Computed values

At the SCAN level, NbZr2O6 (P-3m1, #164) shows a D(E) averaged from about 0.2 eV below to about 0.2 eV above E_F of 0.675 states/eV per atom.
According to PBE+rVV10L, MnSe (P63/mmc) (remark: not the ground state; doubtful) has a D(E) averaged from about 0.2 eV below to about 0.2 eV above E_F of 0.606 states/eV per atom and a mean Fermi velocity ⟨v_F⟩ of 4.172 10⁵ m/s.
At the PBE level, GaMn3 (Pm, #6) ((001) biaxial strain, ε = +0.75%) shows a D(E) averaged from about 0.2 eV below to about 0.2 eV above E_F of 0.853 states/eV per atom and a maximum local spin moment of 2.381 μB. In experiments on unstrained GaMn3 (I4/mmm), the ordered moment is 2 μB (powder, for Mn, neutron diffraction).
According to PBEsol, In2W2BC (Amm2, #38) (cell parameters taken from W2Al2BC) has a D(E) averaged from about 0.2 eV below to about 0.2 eV above E_F of 0.353 states/eV per atom.
At the LDA level, AuIn4 (Ccce) (+2% biaxial strain in the (010) plane) shows a D(E) averaged from about 0.2 eV below to about 0.2 eV above E_F of 0.397 states/eV per atom.
According to PBE, Ta3HfC2N2 (P3m1, #156) has a D(E) averaged from about 0.2 eV below to about 0.2 eV above E_F of 0.443 states/eV per atom.
According to rSCAN, ordered Si0.5Ge0.5 (P6_3/mmc, #194) has a D(E) averaged from about 0.2 eV below to about 0.2 eV above E_F of 0.341 states/eV per atom and an energy relative to the Imm2 phase of 458.3 meV atom⁻¹.
At the revPBE level, RuMnAs (P-62m, #189) shows a D(E) averaged from about 0.2 eV below to about 0.2 eV above E_F of 0.453 states/eV per atom, a spin polarization near the Fermi level of -37.25 % and a maximum local spin moment of 3.479 μB.
According to PBE, tetrataenite (FeNi) (under an applied pressure of 20 GPa) has a D(E) averaged from about 0.2 eV below to about 0.2 eV above E_F of 0.617 states/eV per atom, a mean Fermi velocity ⟨v_F⟩ of 4.662 10⁵ m/s and a maximum local spin moment of 2.469 μB. Experiment gives Fe0.5Ni0.5 (alloy, Fm-3m) at ambient pressure an ordered moment of 2.6 μB (for Fe, neutron diffraction and magnetometry).
According to PBEsol, a two-dimensional crystal of Zr2SnTeS2Se3 has a D(E) averaged from about 0.2 eV below to about 0.2 eV above E_F of 0.199 states/eV per atom.
According to WC, ordered GaSb0.75As0.25 (P3m1, #156) has a D(E) averaged from about 0.2 eV below to about 0.2 eV above E_F of 0.041 states/eV per atom.
According to PBEsol, Ga2ZrSc (Pmmm, #47) ((001) biaxial strain, ε = +1%) has a D(E) averaged from about 0.2 eV below to about 0.2 eV above E_F of 0.771 states/eV per atom, a mean Fermi velocity ⟨v_F⟩ of 3.444 10⁵ m/s, a total energy per atom referenced to zero strain of 1.210 meV atom⁻¹ and a mean in-plane stress (negative in compression) of 1.252 GPa.
At the PW91 level, CoP4 (Immm, #71) (under an applied pressure of 12 GPa) shows a D(E) averaged from about 0.2 eV below to about 0.2 eV above E_F of 0.478 states/eV per atom.
According to LDA (VWN), ordered Cd0.5Zn0.5Se0.5Te0.5 (R3m, #160) (cell parameters taken from PbZnSeTe) has a D(E) averaged from about 0.2 eV below to about 0.2 eV above E_F of 0.406 states/eV per atom and a mean Fermi velocity ⟨v_F⟩ of 4.196 10⁵ m/s.
At the WC level, VHf2CN2 (Imm2, #44) ((010) biaxial strain, ε = -3%) (remark: not the ground state; doubtful) shows a D(E) averaged from about 0.2 eV below to about 0.2 eV above E_F of 0.479 states/eV per atom.
At the r2SCAN+rVV10 level, Ba2FeMoSe6 (I4/m) (at 4.5 GPa) shows a D(E) averaged from about 0.2 eV below to about 0.2 eV above E_F of 0.800 states/eV per atom, a spin polarization near the Fermi level of 7.02 % and a maximum local spin moment of 2.844 μB.
According to PBEsol, cubic CoLaO3 (Pm-3m, #221) (under an applied pressure of 3 GPa) has a D(E) averaged from about 0.2 eV below to about 0.2 eV above E_F of 0.816 states/eV per atom, a spin polarization near the Fermi level of -78.80 % and a maximum local spin moment of 1.208 μB.
According to LDA, rhombohedral Bi (remark: doubtful: the k-mesh, or the interpolation on it, may be too coarse) has a D(E) averaged from about 0.2 eV below to about 0.2 eV above E_F of 0.061 states/eV per atom.
According to PBE+D3(BJ), 1T-PtSe2 (P-3m1, #164) ((0001) biaxial strain, ε = +2%) has a D(E) averaged from about 0.2 eV below to about 0.2 eV above E_F of 0.247 states/eV per atom, a total energy per atom referenced to zero strain of 9.341 meV atom⁻¹ and a mean in-plane stress (negative in compression) of 3.762 GPa.
According to LDA, PtPd (R-3m, #166) (cell parameters taken from PdNi) (remark: doubtful) has a D(E) averaged from about 0.2 eV below to about 0.2 eV above E_F of 1.324 states/eV per atom.
At the PBE+D3(BJ) level, IrTe2 (P-3m1, #164) ((0001) biaxial strain, ε = +2%) shows a D(E) averaged from about 0.2 eV below to about 0.2 eV above E_F of 0.600 states/eV per atom, a mean Fermi velocity ⟨v_F⟩ of 5.728 10⁵ m/s, a total energy per atom referenced to zero strain of 9.479 meV atom⁻¹ and a mean in-plane stress (negative in compression) of 3.135 GPa.
At the r2SCAN level, PdPtGeSi (Pm, #6) (under an applied pressure of 7.5 GPa) shows a D(E) averaged from about 0.2 eV below to about 0.2 eV above E_F of 0.248 states/eV per atom.
According to LDA, Si5C4Ge (P3m1) (at 8 GPa) has a D(E) averaged from about 0.2 eV below to about 0.2 eV above E_F of 0.169 states/eV per atom.
At the PBEsol level, Al5Ga2 (C2/m, #12) shows a D(E) averaged from about 0.2 eV below to about 0.2 eV above E_F of 0.378 states/eV per atom.
According to PBEsol, AlLa6Mg (P4/mmm, #123) has a D(E) averaged from about 0.2 eV below to about 0.2 eV above E_F of 1.285 states/eV per atom.
According to optB88-vdW, AlB2-type YB2 (P6/mmm, #191) (uniaxially strained by +1.5% along [1-100]) has a D(E) averaged from about 0.2 eV below to about 0.2 eV above E_F of 0.308 states/eV per atom and a mean Fermi velocity ⟨v_F⟩ of 6.091 10⁵ m/s.
At the LDA level, ZrMoS3Te (P3m1) shows a D(E) averaged from about 0.2 eV below to about 0.2 eV above E_F of 0.624 states/eV per atom.
At the AM05 level, InAgTe2 (R3m, #160) shows a D(E) averaged from about 0.2 eV below to about 0.2 eV above E_F of 0.456 states/eV per atom and a mean Fermi velocity ⟨v_F⟩ of 6.085 10⁵ m/s.
According to rSCAN, MoHfN2 (P-6m2, #187) (under an applied pressure of 15 GPa) has a D(E) averaged from about 0.2 eV below to about 0.2 eV above E_F of 0.242 states/eV per atom and a mean Fermi velocity ⟨v_F⟩ of 2.554 10⁵ m/s.
At the PBE level, WPN3 (Amm2, #38) (remark: doubtful) shows a D(E) averaged from about 0.2 eV below to about 0.2 eV above E_F of 0.100 states/eV per atom.
According to optB88-vdW, Rh2Ir (P-3m1, #164) has a D(E) averaged from about 0.2 eV below to about 0.2 eV above E_F of 1.249 states/eV per atom.
According to PBE, WMoSi4 (P4/mmm) has a D(E) averaged from about 0.2 eV below to about 0.2 eV above E_F of 0.091 states/eV per atom.